Simulation summary

[LAK] CaIrO3-type MgGeO3, +1% biaxial strain in the (001) plane: volume per atom = 9.4 Å³/atom [measured: unstrained MgGeO3 (C2/c): volume 10.88 Å³/atom (293 K, diffraction)]
[r2SCAN] MoNbV2C3 in R3m: density = 7.185 g/cm3, mean nearest-neighbor separation = 2.080 Å, unit-cell parameter a = 2.996 Å, c-axis length = 29.15 Å, average Mo-site bond length (3 nearest neighbors) = 2.084 Å
[LDA] PbPo in F-43m (remark: doubtful: the cell is unstable against strain in DFT): elastic stiffness coefficient c11 = 29.81 GPa, elastic stiffness coefficient c12 = 28.63 GPa, elastic stiffness coefficient c44 = -8.85 GPa
[SCAN] KAgO2 in Pmmm, -3% biaxial strain in the (001) plane, other dimensions held: ΔE vs. the undeformed cell = 16.38 meV per atom, ⟨σ_∥⟩ (tension positive) = -5.666 GPa
[HISS] Rb2Sn3Te5 in C2/m: theoretical direct gap E_g,dir = 0.727 eV, orientationally averaged effective hole mass (harmonic average) = 0.567 m_e
[PBEsol+DMFT] CoPtAs in F-43m: largest screened d-shell local moment in the paramagnetic phase = 0.420 μ_B, highest instantaneous on-site magnetic moment of the d electrons = 1.472 μ_B, mass enhancement m*/m = 1.693
[r2SCAN] InAl11O17 in P63/mmc, -1% biaxial strain in the (10-10) plane: static dielectric constant κ = 13.6
[PET-MAD-S 1.6+D3(BJ) (machine-learned potential)] Ge3Si3N8 in R3: volume per atom = 10.3 Å³/atom
[HSE06] NdAlSi2 in P-3m1: D(E) averaged from about 0.2 eV below to about 0.2 eV above E_F = 0.289 states/eV per atom, spin polarisation in the vicinity of the Fermi level = 4.92 %, highest spin magnetic moment among all atomic sites = 3.031 μ_B
[rev-vdW-DF2] TiSiC2 in R3m: volume per atom = 10.9 Å³/atom
[BEEF-vdW] FeCoPd4Ni5 in Cm, +1.5% biaxial strain in the (001) plane: magnetic moment per atom = 0.84 μB per atom
[r2SCAN] CaAg6Si2 in P4/mmm (remark: doubtful): polycrystalline shear wave velocity = 2.095 km/s, Θ_D (elastic) = 265.5 K
[vdW-DF2] TaTiMo5Pd in Immm, on the lattice of TaTiNb5Pd: D(E) averaged from about 0.2 eV below to about 0.2 eV above E_F = 1.074 states/eV per atom
[RS-DDH] ZrGe2O6 in P-31m: theoretical direct gap E_g,dir = 5.941 eV
[LDA] ZnAl4As4S in R3m, -3.6% biaxial strain in the (0001) plane: effective mass of electrons = 0.33 m_e
[LDA] Mo2Re2S7Se in P3m1: D(E) averaged from about 0.4 eV below to about 0.4 eV above E_F = 0.524 states/eV per atom
[MS-PBEl] NbCo5 in Cmmm, spins alternating (100) planes: magnetic moment per atom = 0.00 μB per atom
[LDA] Ta3TeSeS4, sheet (remark: doubtful): WF = 4.86 eV
[HSEsol] GePb8C3 in P3m1, +1% biaxial strain in the (0001) plane: D(E) averaged from about 0.4 eV below to about 0.4 eV above E_F = 0.335 states/eV per atom
[PBEsol] NaCl-type HfC: density = 12.86 g/cm3, mean nearest-neighbor separation = 2.308 Å, unit-cell parameter a = 4.617 Å, average Hf-site bond length (6 nearest neighbors) = 2.308 Å [measured: density 12.3 g/cm³ (fcc), a = 4.638 Å]
[TM] MnCo2 in Fd-3m: volume per atom = 11.8 Å³/atom
[PET-MAD-S 1.6 (machine-learned potential)] AuBe5-type LuCu5: minimum optical phonon frequency ω_min at the Γ point (imaginary modes negative) = 101.7 cm^-1
[MACE-MPA-0 (machine-learned potential)] MnFe2Si in Fm-3m, -1.5% biaxial strain in the (001) plane: volume per atom = 10.7 Å³/atom [measured: unstrained MnFe2Si (Fm-3m): volume 10.92 Å³/atom (diffraction)]
[r2SCAN] Nb3V2Te4 in Cm, on the lattice of Ta2Nb3Te4 (remark: doubtful: it relaxed to a cell whose proportions differ from the given one's by over 8%): D(E) averaged from about 0.2 eV below to about 0.2 eV above E_F = 0.427 states/eV per atom